When YScNi$_{4}$ [#216] is calculated with r²SCAN, the volume is 14.2 Å3/atom.

Experimentally, BaZn2P2 (I4/mmm) has a volume of 21.37 Å³/atom (diffraction). We ran HSE06 on ThCr2Si2-type BaZn$_{2}$P$_{2}$ and found that its volume is 21.5 Å3/atom.

We ran r²SCAN on Na$_{2}$MgSnS$_{4}$ [#10] and found that its total magnetic moment per atom is 0.00 μB per atom.

We ran r²SCAN on NbOs$_{2}$ [#63] and found that its formation energy from the elements is 0.01 eV atom⁻¹.

When ordered Cs$_{0.5}$Na$_{0.5}$AsO$_{3}$ [#1] is calculated with r²SCAN, the density is 3.55 g cm⁻³, the signed distance to the hull of all other phases (positive above) is 35 meV/atom and the cohesive energy is 4.07 eV atom⁻¹.

When Ba$_{3}$B$_{4}$O$_{8}$Cl$_{2}$ [#13] is calculated with HSE06, the calculated min. direct gap is 5.96 eV.

When MnFeNbO$_{6}$ [#33] is calculated with r2SCAN+U, the formation energy from the elements is -2.18 eV atom⁻¹.

When Ba2AgSb [Fm-3m] is calculated with r²SCAN, the volume is 36.1 Å3/atom.

When MgCN$_{2}$ [#166] is calculated with r²SCAN, the density is 2.47 g cm⁻³, the signed distance to the hull of all other phases (positive above) is -317 meV/atom and the cohesive energy is 5.48 eV atom⁻¹.

When Hf$_{2}$TaFe$_{3}$Sb$_{3}$ [#44] is calculated with PBE, the maximum local magnetic moment is 0.80 Bohr magnetons, the net magnetization is 0.14 T, the magnitude of the spin polarisation of the Fermi-level density of states is 98 % and the E(lowest non-FM order) − E(FM) is 14 meV per magnetic atom.

We ran r²SCAN on HfTaSi [#129] and found that its total magnetic moment per atom is 0.00 μB per atom.

We ran PBE on Ca$_{3}$Cu [#62] and found that its density is 2.35 g cm⁻³, its cohesive energy is 2.38 eV atom⁻¹ and its total density of states (TDOS) at E$_{F}$ is 0.96 per eV per atom.

When Be$_{6}$B$_{2}$O$_{9}$ [#1] is calculated with a learned potential, harmonic, on a structure that the potential relaxed and DFT didn't, the minimum optical mode frequency at Γ from a machine-learning force field (MLFF, imaginary modes negative) is 109 cm^-1, the ω$_{max}$(Γ) (MLIP, no LO-TO splitting) is 1253 cm^-1, the phonon ω$_{min}$ over cell-doubling q (ML potential, < 0 if imaginary) is 52 cm^-1, the largest imaginary phonon frequency from a machine-learning potential (given as negative, 0 if none) is 0 cm^-1, the phonon ω$_{max}$ (MLIP) is 1302 cm^-1 and the average vibrational frequency calculated with a machine-learned force field is 672 cm^-1.

When HfNi$_{4}$B [#191] is calculated with r²SCAN, the formation energy from the elements is -0.44 eV atom⁻¹.

Experimentally, CeB6 (Pm-3m) has a formation enthalpy of -351.46 kJ/mol (298 K). When CeB$_{6}$ [#221] is calculated with PBE, the formation energy from the elements is -0.52 eV atom⁻¹.

When Co$_{2}$MnSe$_{4}$ [#227] is calculated with r2SCAN+rVV10, the total magnetic moment per atom is 0.00 μB per atom.

When InAlO$_{3}$ [#12] is calculated with HSE06, the calculated electronic band gap is 4.31 eV.

When ZnNiF$_{4}$ [#14] is calculated with r²SCAN, the volume is 10.3 Å3/atom.

When Yb5As2Te [I4/mcm] is calculated with PBE, the calculated electronic band gap is 0.00 eV.

We ran r²SCAN on Cu$_{3}$Sn [#194] and found that its total magnetic moment per atom is 0.00 μB per atom.

When KLi$_{2}$Bi [#59] is calculated with HSE06, the calculated min. direct gap is 0.77 eV.

When LiCuSe [#131] is calculated with HSE06, the calculated electronic band gap is 1.23 eV.

We ran PBE on NiMnCl$_{4}$ [#74] and found that its volume is 22.6 Å3/atom.

We ran r²SCAN on CsRbAgF$_{6}$ [#119] (remark: the crystal is unstable) and found that its F$_{2}$ release energy is 1.19 eV per molecule.

We ran r²SCAN on Ba$_{2}$SrNb$_{2}$O$_{8}$ [#12] and found that its formation energy from the elements is -3.15 eV atom⁻¹.

When GdC$_{4}$ [#12] is calculated with r²SCAN, the maximum local magnetic moment is 6.90 Bohr magnetons and the E(lowest non-FM order) − E(FM) is -20 meV per magnetic atom.

Measurements on La2MoO6 (I-42m) find a band gap of 3.65 eV (powder, absorption edge from reflection spectrum). We ran HSE06 on La$_{2}$MoO$_{6}$ [#121] and found that its calculated electronic band gap is 5.01 eV.

We ran PBE on Ir$_{3}$Pd$_{2}$Si$_{3}$ [#55] and found that its volume is 14.1 Å3/atom.

We ran the learned potential PET-MAD, at its own relaxed structure and not DFT's on Na$_{2}$P$_{3}$ [#69] and found that its V$_{atom}$ (MLIP) is 21.89 Å3/atom, its MLIP formation energy is -0.429 eV atom⁻¹ and its energy above competing phases from a machine-learned potential is 20 meV/atom.

We ran HSEsol on ordered Cs$_{0.5}$Rb$_{0.5}$SnI$_{3}$ [#44] and found that its total magnetic moment per atom is 0.00 μB per atom.

We ran r2SCAN+U on LiCoAlO$_{4}$ [#15] and found that its formation energy from the elements is -2.15 eV atom⁻¹.

We ran r²SCAN on HfAs$_{2}$O$_{6}$F$_{2}$ [#147] and found that its calculated min. direct gap is 5.33 eV.